First-principles data

formula & space group & case & method & remark & result & experiment \\
\hline
SnPS$_{3}$ & Pc & - & optB86b-vdW & - & theoretical widest gap near the Fermi level 1.915 eV; theoretical gap between filled and empty levels 1.915 eV & - \\
AlB3N2P2 & Cm & - & HSE06@PBE & - & theoretical widest gap near the Fermi level 2.511 eV; theoretical gap between filled and empty levels 2.511 eV & - \\
Fe$_{2}$Se$_{3}$O$_{9}$ & P6$_{3}$/m & neutral vacancy on the iron sublattice, 28-atom simulation cell & BLYP & not the ground state; doubtful: the moment doesn't fit the electron count, so bands are partly filled on this k-mesh & theoretical widest gap near the Fermi level 0.259 eV; theoretical gap between filled and empty levels 0.000 eV & - \\
Mg3SSe2 & Imm2 & In substituting for Mg (next to 1 S and 3 Se), 1 in 15 & HSE06 & - & theoretical widest gap near the Fermi level 2.506 eV; theoretical gap between filled and empty levels 0.160 eV; largest spin moment on one atom 0.212 μB & - \\
SnGeSeTe & R3m & neutral interstitial hydrogen atom, 28-atom simulation cell & PBE & - & theoretical widest gap near the Fermi level 0.381 eV; theoretical gap between filled and empty levels 0.000 eV & - \\
CeZrO$_{2}$S$_{2}$ & R3m & neutral vacancy on the cerium sublattice, 24-atom simulation cell & PBE0 & - & theoretical widest gap near the Fermi level 2.509 eV; theoretical gap between filled and empty levels 2.509 eV & - \\
HfZrO$_{4}$ & Pc & neutral interstitial oxygen, 24-atom simulation cell & HSE06@PBE & - & theoretical widest gap near the Fermi level 5.556 eV; theoretical gap between filled and empty levels 5.556 eV & - \\
LuVS$_{4}$ & I4$_{1}$/amd & molybdenum-on-vanadium substitution, 1 out of 6 & r2SCAN & - & theoretical widest gap near the Fermi level 0.641 eV; theoretical gap between filled and empty levels 0.000 eV & - \\
ZrSn$_{3}$O$_{8}$ & Immm & - & HSE06@PBE & - & theoretical widest gap near the Fermi level 3.517 eV; theoretical gap between filled and empty levels 3.517 eV & - \\
Na$_{4}$Li$_{2}$MnCl$_{8}$ & I4/mmm & neutral lithium antisite on the sodium site, 30-atom simulation cell & r2SCANh & - & theoretical widest gap near the Fermi level 5.199 eV; theoretical gap between filled and empty levels 5.199 eV; net spin moment of the cell 10 μB; largest spin moment on one atom 4.503 μB & - \\
ScInSi$_{2}$O$_{7}$ & C2 & - & r2SCAN & - & theoretical widest gap near the Fermi level 4.305 eV; theoretical gap between filled and empty levels 4.305 eV & - \\
LiAlS$_{2}$ & R3m & - & PBE0 & - & theoretical widest gap near the Fermi level 3.425 eV; theoretical gap between filled and empty levels 3.425 eV & - \\
ZnAl$_{6}$SiN$_{8}$ & Pm & neutral vacancy on the aluminum sublattice (site 1 of 4), 32-atom simulation cell & HSE03 & - & theoretical widest gap near the Fermi level 2.485 eV; theoretical gap between filled and empty levels 0.911 eV; net spin moment of the cell 3 μB; largest spin moment on one atom 0.582 μB & - \\
In$_{3}$Ga$_{2}$Al$_{3}$N$_{8}$ & P3m1 & neutral vacancy on the nitrogen sublattice (next to 1 Ga and 3 In), 48-atom simulation cell & PBE & - & theoretical widest gap near the Fermi level 0.339 eV; theoretical gap between filled and empty levels 0.000 eV & - \\
rock-salt SrTe & Fm-3m & Hg substituting for Sr, 1 in 16 & HSE06@PBE & doubtful & theoretical widest gap near the Fermi level 1.252 eV & undoped SrTe (Fm-3m): smallest direct gap 3.6 eV (optical spectroscopy) \\
TiSiO4 & C2 & F substituting for O (site 4 of 5), 12.5% F & r2SCANh & - & theoretical widest gap near the Fermi level 4.091 eV; theoretical gap between filled and empty levels 1.116 eV; net spin moment of the cell 1 μB; largest spin moment on one atom 0.488 μB & - \\
MgPbO$_{2}$ & P4/nmm & - & revPBE & - & theoretical widest gap near the Fermi level 1.855 eV; theoretical gap between filled and empty levels 1.855 eV & - \\
Al$_{3}$P$_{2}$As & P3m1 & (0001) biaxial strain ε = -1.2% (a {111} plane of the underlying cubic structure) & HSE03 & - & theoretical widest gap near the Fermi level 1.726 eV; theoretical gap between filled and empty levels 1.726 eV & - \\
MgZnAl$_{4}$O$_{8}$ & F$\bar{4}$3m & neutral interstitial oxygen, 28-atom simulation cell & HSE06@PBE & - & theoretical widest gap near the Fermi level 5.638 eV; theoretical gap between filled and empty levels 5.638 eV & - \\
SrHBr & P4/nmm & neutral Br interstitial, 24-atom cell & HSE06@PBE & doubtful: a label or description may not fit the structure that was computed & theoretical widest gap near the Fermi level 2.936 eV; theoretical gap between filled and empty levels 1.415 eV; net spin moment of the cell 1 μB; largest spin moment on one atom 0.054 μB & - \\
MgZn$_{5}$O$_{6}$ & P3m1 & nitrogen-on-oxygen substitution (site 5 of 6), x_N = 16.7% & PBE0 & - & theoretical widest gap near the Fermi level 0.925 eV; theoretical gap between filled and empty levels 0.000 eV & - \\
hexagonal GaN & - & neutral vacancy on the gallium sublattice, 36-atom simulation cell & PBE0@PBE & - & theoretical widest gap near the Fermi level 1.368 eV; theoretical gap between filled and empty levels 0.991 eV; net spin moment of the cell 2.98 μB; largest spin moment on one atom 0.233 μB & undoped GaN (P63mc): band gap 3.4 eV (bulk) \\
antifluorite Rb$_{2}$S & - & neutral vacancy on the rubidium sublattice, 24-atom simulation cell & r2SCAN & - & theoretical widest gap near the Fermi level 2.383 eV; theoretical gap between filled and empty levels 0.000 eV & - \\
trigonal Te & - & - & HSE06 & - & theoretical widest gap near the Fermi level 0.370 eV; theoretical gap between filled and empty levels 0.370 eV & band gap 0.33 eV \\
Pb5SSe4 & Immm & P substituting for Se (site 1 of 2), 12.5% P & PBE & - & theoretical widest gap near the Fermi level 0.292 eV; theoretical gap between filled and empty levels 0.000 eV & - \\
fergusonite YNbO$_{4}$ & - & - & PBE & - & theoretical widest gap near the Fermi level 3.673 eV; theoretical gap between filled and empty levels 3.673 eV & band gap 4.55 eV (monoclinic fergusonite, powder, UV-vis diffuse reflectance) \\
TaNbO$_{5}$ & Pmn2$_{1}$ & - & LDA & - & theoretical widest gap near the Fermi level 1.954 eV; theoretical gap between filled and empty levels 1.954 eV & - \\
chalcopyrite ZnSnAs$_{2}$ & I$\bar{4}$2d & sulfur-on-arsenic substitution, x_S = 6.25% & r2SCAN & - & theoretical widest gap near the Fermi level 0.223 eV; theoretical gap between filled and empty levels 0.000 eV & undoped ZnSnAs2 (I-42d): band gap 0.7 eV \\
beta-AlGaO$_{3}$ & C2/m & zinc-on-aluminum substitution, x_Zn = 16.7% & PBE & - & theoretical widest gap near the Fermi level 2.854 eV; theoretical gap between filled and empty levels 0.000 eV & AlGaO3 (alloy, R-3c): band gap 6.45 eV (film, XPS energy-loss onset) \\
P & - & antimony at a substitutional site in a sheet, in-plane strain ε$_{xx}$ = ε$_{yy}$ = +0.8%, 3.12% Sb & PBE+D3 & - & theoretical widest gap near the Fermi level 0.915 eV; theoretical gap between filled and empty levels 0.915 eV & - \\
4H-ZnS & P63mc & Ga substituting for Zn (site 1 of 2), 1 in 16 & HSE06 & - & theoretical widest gap near the Fermi level 2.382 eV; theoretical gap between filled and empty levels 0.000 eV & undoped ZnS (4H, P63mc): band gap 3.85 eV \\
Ge4SSe2Te & Pm & Sb substituting for Se (site 1 of 2), 1 in 8 & LDA & - & theoretical widest gap near the Fermi level 0.500 eV; theoretical gap between filled and empty levels 0.000 eV & - \\